DFT results

Q: What does GGA-PBEsol give for ordered MnGe2Se0.5Te2.5 (space group C2/m) (remark: not the ground state)?
A: The electronic density of states near the Fermi level (within about 0.4 eV) is 0.283 states/eV per atom, the spin polarization near the Fermi level is -10.69 % and the highest spin moment of any atom is 4.020 Bohr magnetons.

Q: What does r²SCAN give for BeMnTe2 (space group I-42d) (remark: not the ground state)?
A: The calculated VBM–CBM gap is 0.91 eV.

Q: What does r²SCAN give for Ir7RhNi2 (space group P3m1) (+1.5% uniaxial strain along [0001])?
A: The V/N is 13.6 A^3/atom.

Q: What does GGA-PBEsol give for TaMoRuCo4Rh (space group Amm2) (+3% uniaxial strain along [100], other dimensions held)?
A: The electronic density of states near the Fermi level (within about 0.2 eV) is 0.844 states/eV per atom, the strain energy is 17.66 meV/atom and the stress along the uniaxial loading direction (positive for tension) is 14.79 GPa.

Task: estimate the r²SCAN result for CdPb2SnTe4 (space group Cccm) (uniaxial strain ε = +0.8% along [100]).
Answer: calculated VBM–CBM gap 0.00 eV

Task: estimate the PET-OMat-S (machine-learned potential) result for AgRu3Y2 (space group R-3m).
Answer: V/N 18.5 A^3/atom

Q: What does r²SCAN give for ordered Sr0.5Ca0.5O (space group P-3m1) (ordered, space group P-3m1, 25% unlike pairs)?
A: The V/N is 15.3 A^3/atom.

Task: estimate the HSE result for ScGaAl2N4 (space group C2/m).
Answer: average electron effective mass 0.48 m₀

Q: What does r2SCAN+rVV10 give for Hg2Pb3S5 (space group R3m)?
A: The ΔHf is -0.49 eV atom⁻¹.

Q: What does LDA give for CoNi6PtSi8 (space group Pm) (-3% (001) biaxial strain)?
A: The calculated VBM–CBM gap is 0.00 eV.

Task: estimate the r²SCAN result for HgPb5S3Te3 (space group P3m1).
Answer: ΔHf -0.47 eV atom⁻¹

Q: What does rVV10 give for C12H4N2O2 (space group P-1)?
A: The lowest zone-center optical phonon frequency (negative if imaginary) is 26.98 1/cm.

Task: estimate the LDA (VWN) result for Ir3MnO8 (space group R-3m).
Answer: net spin moment 0.20 μ_B/atom

Task: estimate the GGA-PBEsol result for AlCoMnRh (space group P-43m).
Answer: electronic density of states near the Fermi level (within about 0.4 eV) 0.690 states/eV per atom, spin polarization near the Fermi level 65.03 %, VRH shear modulus G 97.34 GPa, modulus of elasticity (Hill average) 251.7 GPa, Γ-point frequency of the computational cell's topmost phonon branch 370.6 1/cm and highest spin moment of any atom 3.242 Bohr magnetons

Task: estimate the rSCAN result for Ge7Si (space group Cm) (+2.25% uniaxial strain along [100]).
Answer: strain energy 5.229 meV/atom and stress along the uniaxial loading direction (positive for tension) 3.318 GPa

Q: What does PBE+U give for K2Ni2O3 (space group P43212)?
A: The calculated Eg sampled on the k-grid (possibly larger than the full-zone gap, set to 0 when less than 0.1 eV) is 2.06 eV.

Q: What does r2SCAN+D3(BJ) give for V5Te2 (space group I4/mmm)?
A: The calculated VBM–CBM gap is 0.00 eV.

Task: estimate the r²SCAN result for AgHfPd (space group I4mm) (uniaxial strain ε = +1% along [110]).
Answer: length of lattice vector a 3.481 angstrom, unit-cell parameter c 8.707 angstrom, theoretical density 12.36 g/cm³, average nearest-neighbor distance ⟨dNN⟩ 2.801 angstrom, shortest Pd–neighbor distance in the first coordination shell 2.786 angstrom and longest center-to-vertex distance in the Pd coordination polyhedron 3.024 angstrom

Q: What does PET-MAD-S 1.6 (machine-learned potential) give for Ag8In3Sn (space group R3m)?
A: The ΔHf is 0.06 eV atom⁻¹.

Task: estimate the r²SCAN result for Ba2MgS3 (space group P-3m1).
Answer: Debye characteristic temperature from elastic data 250.3 K

Task: estimate the GGA-PBEsol result for FeIr2 (space group P-3m1) (parallel spin configuration).
Answer: net spin moment 0.74 μ_B/atom

Q: What does GW (G₀W₀@HSE06) give for AuCdF5 (space group P-1) (-0.75% (001) biaxial strain)?
A: The calculated minimum direct energy gap is 7.130 eV.

Q: What does mBEEF give for NbPt (space group Pmma) (+1.5% shear strain between [001] and [100])?
A: The electronic density of states near the Fermi level (within about 0.2 eV) is 0.841 states/eV per atom and the mean carrier speed at the Fermi energy is 4.054 10⁵ m/s.

Q: What does GGA-PBEsol give for AgPPd5 (space group P4/mmm)?
A: The V/N is 15.0 A^3/atom.

Task: estimate the EV93 result for C6H12AgN2O8 (space group P-1).
Answer: electronic density of states near the Fermi level (within about 0.4 eV) 0.097 states/eV per atom

Q: What does SevenNet-l3i5 (machine-learned potential) give for BaClSe (space group C2/m) (remark: without LO-TO splitting)?
A: The highest-frequency Γ mode without LO–TO splitting is 270 1/cm.

Q: What does TM give for Pt2Se6Zr (space group C2/m) (+1.2% (001) biaxial strain)?
A: The calculated VBM–CBM gap is 0.58 eV.

Task: estimate the PET-MAD-S 1.6 (machine-learned potential) result for Al2Cu2Rh (space group P4/m) (-0.5% (001) biaxial strain) (remark: doubtful: it relaxed to a cell whose proportions differ from the given one's by over 8%).
Answer: V/N 12.7 A^3/atom

Q: What does r²SCAN give for F6GeSr (space group R-3) (remark: doubtful)?
A: The hole effective mass mh* harmonically averaged over directions is 7.942 m₀.

Task: estimate the GGA-PBEsol result for ScO2 (space group Fm-3m).
Answer: ΔHf -2.64 eV atom⁻¹

Q: What does r²SCAN give for SV (space group Fm-3m) (remark: not the ground state)?
A: The V/N is 17.0 A^3/atom.
In experiments on SV (P63/mmc), the volume is 14.21 Å³/atom (diffraction).

Task: estimate the GLLB-SC result for KAg3ZrSe2S2 (space group Cmm2) (+3% biaxial strain in the (001) plane, other dimensions held).
Answer: average electron effective mass 0.32 m₀